Computed values

SbAsTe₃ (space group Pnma), bismuth replacing tellurium (next to 1 As and 2 Sb), substituted fraction x = 1/24 by rVV10 => computed gap between filled and empty levels 0.000 eV
(110)-oriented BaZnIn₄ surface (space group Cmcm), 13.5 Å slab by HSE12s => density of states within about 0.2 eV of the Fermi level 0.350 states/eV per atom
(100)-oriented CoAu₂Zn₅ surface (space group I4/mmm), 7.9 Å slab by r2SCAN+rVV10 (remark: doubtful: it includes the strain energy of another functional's geometry) => surface energy 1.47 J/m²
MoRh2Co (space group I4/mmm), (100) surface, 7.5 Å film by r2SCAN+rVV10 => density of states within about 0.2 eV of the Fermi level 1.069 states/eV per atom, spin polarisation near the Fermi level -3.23 %, largest spin moment on one atom 2.121 μB
ordered Mg₀.₂Cd₀.₈O, (001)-oriented slab, about 9 Å thick, with mercury in place of the outermost cadmium by LDA (remark: doubtful) => work function 5.44 eV
(010)-oriented NiCu₅Al₄ surface (space group Cm), 8.1 Å slab by r2SCAN => density of states within about 0.2 eV of the Fermi level 0.381 states/eV per atom
Rh₂In₂Sn, (101̄0)-oriented slab, thickness t ≈ 8 Å (ordered-cell indices), Ga substitution at the outermost In sites by PBEsol => work function 4.61 eV
Sr₂TiO₃F₂ (space group P4/nmm) by GW (G0W0@r2SCAN) => computed widest gap near the Fermi level 4.526 eV, computed gap between filled and empty levels 4.526 eV [lab value: band gap = 3.36 eV (powder, 295 K, diffuse reflectance)]
(001)-oriented Rh₂Ni₃ surface (space group Immm), 19.2 Å slab by HSE06 => work function 4.29 eV
BaPt2Zn4 (space group P42/mnm), (100) surface, 3.9 Å film by HSE06 => computed band gap 0.00 eV
Sr3As2 (space group Immm), (010) surface, 6.0 Å film by PBEsol => ionization potential 2.96 eV
monoclinic Ga2S3 (space group Cc), Cd substituting for Ga (site 2 of 2), 1 in 12 by r2SCAN => substitution energy 1.44 eV